According to DFT-LDA, arsenic substituting for sulfur (As_S) (next to 3 Cu and 1 Si) in Cu₂SiS₃ [Cm] (1 in 18) has a computed widest gap in the density of states around EF of 0.994 eV and a computed energy of the lowest unoccupied state relative to the highest occupied state of 0.000 eV. Measurements on undoped Cu2SiS3 (Cc) find a band gap of 2.56 eV (powder).

According to r²SCAN, the (001) surface of PdGa [P213] (14.6 Å film) has an average nearest-neighbor distance of 2.547 Å, a z_max − z_min of the slab's atomic positions of 12.88 Å and a shortest interatomic distance of 2.510 Å.

At the GGA-PBEsol level, Nb₂FeB₂ [P4/mbm] shows a net spin moment of 0.3 μB/atom.

At the DD-r²SCANH level, N substituting for S (next to 1 Ge) in Sr2ZnGe2OS6 [P-421m] (1 in 12) shows a computed widest gap in the density of states around EF of 3.300 eV, a computed energy of the lowest unoccupied state relative to the highest occupied state of 3.300 eV, a net spin magnetization integrated over the cell of 1 μ_B and a largest local magnetic moment (spin contribution) of 0.584 μ_B. As measured, undoped Sr2ZnGe2OS6 (P-421m) has a band gap of 3.73 eV (optical).

According to HISS, an ultrathin sheet of MgSn₃O₄ has an E_vac − E_VBM of 5.9 eV.

According to sX-LDA, NaLiBe₂As₂(112̄0) [P3̄m1] (7.6 Å film) has an E_vac − E_VBM of 4.9 eV.

At the r²SCAN+D3(BJ)-ATM level, a neutral Cu vacancy in CaRhCu4 [F-43m] (24-atom cell) shows an electronic density of states near the Fermi level (within about 0.4 eV) of 0.391 states/eV per atom.

According to AK13, Te substituting for P (6-fold site) in CsRbAuP [Amm2] (1 in 8) has a computed widest gap in the density of states around EF of 1.720 eV and a computed energy of the lowest unoccupied state relative to the highest occupied state of 0.000 eV.

According to r²SCAN, phosphorus substituting for sulfur (P_S) (3-fold site) in HfSnS₂Se₂ [C2] (1 in 8) has a unit cell dimension a of 12.99 Å, a unit-cell edge length b of 7.605 Å, a lattice constant c of 7.392 Å, a mean dopant–neighbour distance over the 3 closest atoms of 2.546 Å and a relative change in volume per atom of 2.386 %.

According to rVV10, Ge2ZrF8 [C2/m] (remark: doubtful) has a me* of 1.32 mₑ.

According to GGA-PBEsol, Ni₉ZnSi₂ [P4/mmm] has an electronic density of states near the Fermi level (within about 0.4 eV) of 0.942 states/eV per atom, a DOS spin polarization near EF of -18.39 % and a largest local magnetic moment (spin contribution) of 0.301 μ_B.

According to HSE, cadmium substituting for indium (Cd_In) (site 3 of 5) in Sr₃ScIn₁₂ [P4/mmm] (1 in 24) has an electronic density of states near the Fermi level (within about 0.4 eV) of 0.406 states/eV per atom.

According to optB86b-vdW, a (101) thin film of LaRu₂Sb₂ (about 8 Å thick (on the ordered crystal's own axes)) has a workfunction of 4.6 eV.

According to HISS+SOC, cobalt substituting for ruthenium (Co_Ru) in SrRu₂GeP [I4mm] (1 in 10) has an electronic density of states near the Fermi level (within about 0.4 eV) of 0.297 states/eV per atom.

According to GGA-PBEsol, neutral yttrium on the tellurium site (Y_Te) in Y₆RhTe₂ [P31m] (27-atom cell) has an electronic density of states near the Fermi level (within about 0.4 eV) of 0.996 states/eV per atom.

According to GGA-PBEsol, Sn5Pb3S2Se2Te4 [I4mm] has a ρ_calc of 6.961 g/cm³, an average nearest-neighbor distance of 2.930 Å, a unit cell dimension a of 6.154 Å, a lattice constant c of 24.54 Å, an average distance d_avg from Pb to the 6 nearest atoms of 3.080 Å and an average distance d_avg from Sn to the 6 nearest atoms of 3.075 Å.